At the r²SCAN level, LaCuNiP2 in I-4m2 shows a density of states N(E) averaged over approximately E_F ± 0.2 eV of 0.458 states/eV per atom, an unscreened plasma energy averaged over polarisation directions of 4.219 eV, an intraband plasma energy for polarisation parallel to the basal plane of 4.324 eV, an intraband plasma frequency ω_p (E ∥ c) of 4.000 eV, a product of resistivity and electron mean free path, averaged over directions of 13.77 10⁻¹⁶ Ω m² and a ρλ figure of merit for basal-plane transport of 13.30 10⁻¹⁶ Ω m².
According to r²SCAN, Ba3Ca2Bi2O2 in P-4m2 has a hole effective mass (harmonic mean over directions) of 0.215 m_0.
According to HSE, Sn4SeTe3 in Pmmm has a V/N of 30.9 Å³ per atom.
According to GGA-PBEsol, Cu3Au-type Ni3Sn (remark: doubtful) has an electrical resistivity at 300 K of 33.1 micro-ohm cm. As measured, Ni3Sn (P63/mmc) has a resistivity of 6.5 μΩ cm (single crystal, 300 K, resistivity with current along c).
At the HSE03 level, Pb2FeO2F2 in I4/mmm shows a V/N of 15.7 Å³ per atom.
According to HSEsol, RuN2 in Pnnm (remark: without LO-TO splitting) has a highest phonon wavenumber at q = 0 (without LO–TO splitting) of 1095 cm-1.
At the GGA-PBEsol level, InAl4N5 in I-4m2 shows a low-frequency dielectric constant of 9.5.
At the HSE level, hafnium dioxide (HfO2) in Pbca shows a calculated direct band gap of 5.975 eV. As measured, HfO2 (monoclinic, P21/c) has a smallest direct gap of 5.61 eV (powder, 300 K, diffuse reflectance).